First-principles data

TiMoNi (space group Fmmm, no. 69) by r2SCAN => cell volume per atom 14.2 Å³ per atom
LiThNSe (space group R3̄m, no. 166) by PBEsol => cell volume per atom 18.6 Å³ per atom
TiAl3-type TaPd₃, +2.4% axial strain in the [100] direction by PET-MAD-S 1.6 (machine-learned potential) => cell volume per atom 15.3 Å³ per atom [measured: unstrained TaPd3 (I4/mmm): volume 15.01 Å³/atom (diffraction)]
HfTiS2Se2 (space group P-3m1) by r²SCAN+D3(BJ) => cell volume per atom 22.0 Å³ per atom
BaNiCu (space group P-6m2) by LDA => cell volume per atom 21.2 Å³ per atom
CePdAs (space group P6₃/mmc, no. 194) by LDA => cell volume per atom 20.1 Å³ per atom
TiIrCoAl (space group F-43m) by r²SCAN-L => cell volume per atom 13.5 Å³ per atom
tetragonal PdO (space group P42/mmc), +3% uniaxial strain along [001] by HSE06 => cell volume per atom 12.4 Å³ per atom [measured: unstrained PdO (P42/mmc): volume 12.23 Å³/atom (diffraction)]
HfTaAg (space group P4/nmm, no. 129) by PBEsol => cell volume per atom 18.4 Å³ per atom
TiCoPtAl (space group I4̄m2, no. 119) by PET-OMat-S (machine-learned potential) => cell volume per atom 13.9 Å³ per atom
In₂SnSe (space group I4̄2d, no. 122) by HSE06 => cell volume per atom 33.0 Å³ per atom
h-MgO (space group P63/mmc), at 4 GPa by r2SCAN => cell volume per atom 10.6 Å³ per atom [measured: MgO (Fm-3m) at ambient pressure: volume 9.34 Å³/atom (300 K, diffraction)]